Calculated properties

| crystal | symmetry | system | lab value | method | remark | result |
|---|---|---|---|---|---|---|
| W₂Nb | Cmmm | - | - | PET-OMat-S (machine-learned potential) | - | mean atomic volume 17 Å³ per atom |
| ordered Mg₀.₅Hg₀.₅Te | Pmn2₁ | - | - | HISS | - | calculated direct gap Eg,dir 1.578 eV |
| Cs₂NiF₅ | P4/mmm | -2.4% uniaxial strain parallel to [001] | - | HSE06 | - | a 6.503 Å; cell parameter along the c axis 4.027 Å; density 4.090 g cm⁻³; mean NN distance 2.157 Å; smallest first-neighbour distance of cesium 3.095 Å; longest Cs–neighbour distance in the first coordination sphere 3.252 Å |
| K₃In₂I₅ | C2/m | - | - | PET-MAD-S 1.6 (machine-learned potential) | - | bulk modulus B0 12 GPa |
| scheelite-type yttrium vanadate | - | - | YVO4 (I41/amd): volume 13.28 Å³/atom (diffraction) | LDA+U | - | mean atomic volume 11 Å³ per atom |
| TaPtS₃Se | P3m1 | - | - | HSE06 | - | calculated Eg 0.0 eV |
| CaCdAgIn | F-43m | - | - | HSE06 | without LO-TO splitting | highest-frequency Γ mode without LO–TO splitting 190 1/cm |
| ordered Mg₀.₂₅Zn₀.₇₅Te | R3m | - | - | WC | doubtful: it includes the strain energy of another functional's geometry | formation energy -0.5 eV per atom |